Computed values

* Co2GaTa (No. 123): PET-OMat-S (machine-learned potential) (remark: without LO-TO splitting) ω_max(Γ) 218 cm-1
* Ag2CoS4Sn (No. 82), biaxially strained by -0.5% in the (001) plane: AK13 magnetic moment per atom 0.00 μB per atom
* CoCrPPt4 (No. 123): vdW-DF2 theoretical E_gap 0.00 eV
* La2PdRh2Si3 (No. 38): EV93 theoretical E_gap 0.00 eV
* LuScGa2O6 (P-3): mBEEF (remark: doubtful: it includes the strain energy of another functional's geometry) E_form -2.98 eV/atom
* C6H10BrNPbS2 (P-1): HSE06+D3 mean atomic volume 12.3 Å^3/atom
* Ag3Sn (No. 194): MACE-MPA-0 (machine-learned potential) mean atomic volume 19.5 Å^3/atom [measured: Ag3Sn (Pmmn): volume 18.49 Å³/atom (diffraction)]
* Ba3FeMn2O9 (No. 156): PBEsol+DMFT largest paramagnetic-state d-shell local moment at long times 3.794 μ_B, max. d-shell μ_inst 3.947 μ_B
* omega-Ti, ε_[0001] = +1%, uniaxial: HSE12s theoretical E_gap 0.00 eV [measured: unstrained Ti (P63/mmc): band gap 0 eV (a metal, no gap)]
* Fe4MnPdPt2 (No. 47): PBEsol E_form -0.03 eV/atom
* Mo2NbSe8W (No. 156): rVV10 (remark: without LO-TO splitting) ω_max(Γ) 323 cm-1
* GaLaNi2 (No. 194): r2SCAN bulk modulus K 92 GPa
* Sn2TiSe5S (Cm): r2SCAN+D3(BJ) mass density 5.335 g/cc, avg. NN distance rNN 2.598 Å, unit cell dimension a 14.01 Å, b lattice parameter 3.713 Å, cell length c 8.809 Å, lattice parameter β (conventional cell) 104.7 deg
* C2Hf3S2Ti (No. 164), P-3m1 ordering, 5% unlike pairs: TASK density of states N(E) averaged over approximately EF ± 0.4 eV 0.210 states/eV per atom
* BiNiPd6 (No. 123), ε_[001] = -2%, uniaxial: LDA magnetic moment per atom 0.09 μB per atom
* Pb2HfTiO6 (P4/mmm), P4/mmm order with 67% unlike pairs: DD-RSH-CAM theoretical E_gap 3.70 eV
* Co3Pt (No. 187): BEEF-vdW magnetic moment per atom 1.38 μB per atom
* HfNbPtS6 (No. 156), ε_[11-20] = -1%, uniaxial: r2SCAN+D3(BJ) theoretical E_gap 0.00 eV
* Ni13Pd3 (No. 187), under 5 GPa pressure: SOGGA density of states N(E) averaged over approximately EF ± 0.4 eV 1.560 states/eV per atom, spin polarisation near the Fermi level -62.26 %, largest atomic spin magnetic moment 0.686 μ_B
* HgPbTe2 (No. 186): WC mean atomic volume 39.7 Å^3/atom
* IrMo3PtRu (No. 38), ε_[001] = -2.4%, uniaxial: r2SCAN (remark: doubtful) E(ε) − E(0) 9.620 meV per atom
* Ta2W7 (No. 164): PBEsol mean atomic volume 16.0 Å^3/atom
* InLuSe2 (No. 166): SevenNet-0 (machine-learned potential) frequency of the lowest Γ-point optical mode (negative values denote imaginary frequencies) 35.00 cm-1
* SSeSn (No. 10): PBEsol density of states N(E) averaged over approximately EF ± 0.2 eV 0.124 states/eV per atom